DFT results

Formula	Symmetry	Theory	Result	experiment
monoclinic Ca2InMoO6	C2/m	r2SCAN+U	largest spin moment within a sphere 0.53 μB	-
tetragonal CoNi2Zn4	I4/mmm	DFT (r2SCAN)	largest spin moment within a sphere 0.96 μB	-
orthorhombic Cr6RuRh5	Immm	DFT (r2SCAN)	largest spin moment within a sphere 2.87 μB	-
monoclinic Sr2RuSbO6	P21/c	DFT (r2SCAN)	largest spin moment within a sphere 0.63 μB; best other order less best altermagnet -1.3 meV per magnetic atom	-
monoclinic Gd2Ti2O7	C2/m	DFT (r2SCAN)	largest spin moment within a sphere 6.85 μB	Gd2Ti2O7 (pyrochlore, Fd-3m): ordered moment = 1.9 μB (for Gd, 0.25 K, less ordered Gd sublattice (1/4 of sites), 4-k model, neutron diffraction)
Tl3NpTe4	Cmmm	r2SCAN+rVV10	largest spin moment within a sphere 3.64 μB	-
rhombohedral Cd3MnCl8	R-3m	r2SCAN+U+rVV10	largest spin moment within a sphere 4.52 μB	-
orthorhombic V3Rh2Ir	Cmmm	DFT (r2SCAN)	largest spin moment within a sphere 1.06 μB	-
monoclinic Ca2NiWO6	P21/c	r2SCAN+U	largest spin moment within a sphere 1.71 μB; best other order less best altermagnet -8.9 meV per magnetic atom	ordered moment = 1.94 μB (for Ni, 10 K, neutron powder diffraction)
C6H12MnN8O4	P-1	r2SCAN+rVV10	largest spin moment within a sphere 4.08 μB	-
tetragonal CeNi2Sn2	I4/mmm	DFT (r2SCAN)	largest spin moment within a sphere 1.00 μB	-
tetragonal ScFeCo2C	P4/mmm	DFT (r2SCAN)	largest spin moment within a sphere 1.65 μB	-